{"compound": "tetragonal La3AuGa2", "space_group": "P4/mmm, no. 123", "method": "HSE12", "computed bandgap [eV]": 0.00}
{"compound": "Nb2MoCo", "space_group": "P4/mmm", "system": "+3.6% uniaxial strain along [001]", "method": "HSE", "computed bandgap [eV]": 0.00}
{"compound": "RbNa4CuO2Se", "space_group": "P4/mmm", "method": "r²SCAN", "computed bandgap [eV]": 1.79}
{"compound": "orthorhombic AlB3P2Sb2", "space_group": "Cmm2, no. 35", "system": "pressure: 3 GPa", "method": "GGA-PBEsol", "computed bandgap [eV]": 0.00}
{"compound": "hexagonal boron nitride", "method": "DD-RSH-CAM", "computed bandgap [eV]": 6.60, "measured": "band gap = 6.4 eV (hexagonal, approximate)"}
{"compound": "orthorhombic Mg2RuCd", "space_group": "Imm2, no. 44", "system": "lattice fixed to that of Mg2RuIn", "method": "GGA-PBEsol", "computed bandgap [eV]": 0.00}
{"compound": "tetragonal yttrium disilicide", "system": "+1.5% biaxial strain in (001), no Poisson relaxation", "method": "HSE", "computed bandgap [eV]": 0.00, "measured": "unstrained YSi2 (phase not stated): band gap = 0 eV (metallic, no gap)"}
{"compound": "ceria (CeO2)", "space_group": "Fm-3m", "method": "HSE", "computed bandgap [eV]": 3.63, "measured": "band gap = 3.2 eV (fluorite, single crystal, UV-visible absorption)"}
{"compound": "tetragonal InB4PSb4", "space_group": "I-4, no. 82", "method": "HSE", "computed bandgap [eV]": 1.27}
{"compound": "rhombohedral ScInN2", "space_group": "R-3m, no. 166", "system": "+2.4% biaxial strain parallel to (0001)", "method": "DD-RSH-CAM", "computed bandgap [eV]": 2.82}
{"compound": "geikielite (MgTiO3)", "space_group": "R-3", "method": "HSE", "computed bandgap [eV]": 5.37, "measured": "band gap = 3.7 eV (geikielite)"}
{"compound": "monoclinic NbSe2Br2", "space_group": "C2/m, no. 12", "method": "rev-vdW-DF2", "computed bandgap [eV]": 0.58}
{"compound": "orthorhombic CaPbHf2O6", "space_group": "Imm2, no. 44", "method": "GGA-PBEsol", "computed bandgap [eV]": 3.27}
{"compound": "tetragonal AgInGeO4", "space_group": "I-4, no. 82", "method": "HSE", "computed bandgap [eV]": 2.26}
{"compound": "trigonal NaInRuH6", "space_group": "P312, no. 149", "method": "DD-PBE0", "computed bandgap [eV]": 3.79}
{"compound": "tetragonal Mg2ZnN2", "space_group": "I4/mmm, no. 139", "system": "-3.6% biaxial strain in (100), no Poisson relaxation", "method": "GGA-PBEsol", "computed bandgap [eV]": 0.00}
{"compound": "CoPt3Si8", "space_group": "Pm-3m", "method": "HSE", "computed bandgap [eV]": 0.00}
{"compound": "Sr4SeS5", "space_group": "Cm", "method": "AM05", "computed bandgap [eV]": 1.79}
{"compound": "tetragonal KInTe2", "space_group": "I-4m2, no. 119", "method": "r2SCANh", "computed bandgap [eV]": 1.44}
{"compound": "hexagonal MoWSe4", "space_group": "P-6m2, no. 187", "method": "SCAN", "computed bandgap [eV]": 1.05, "measured": "Mo0.5W0.5Se2 (monolayer, P63/mmc): optical gap = 1.57 eV (monolayer, 300 K, photoluminescence)"}
{"compound": "triclinic ZnGa2Se2Te2", "space_group": "P1, no. 1", "method": "HSE", "computed bandgap [eV]": 2.02}
{"compound": "monoclinic Hf2ZrIr6Pt3", "space_group": "C2/m, no. 12", "system": "-1.5% biaxial strain parallel to (001)", "method": "HSE", "computed bandgap [eV]": 0.00}
{"compound": "CdCu2O3", "space_group": "Pmmn", "method": "optB88-vdW", "computed bandgap [eV]": 0.00}
{"compound": "hexagonal Hf6NiSb2", "space_group": "P-62m, no. 189", "system": "lattice fixed to that of Hf6NiGa2", "method": "HSE12s", "computed bandgap [eV]": 0.00}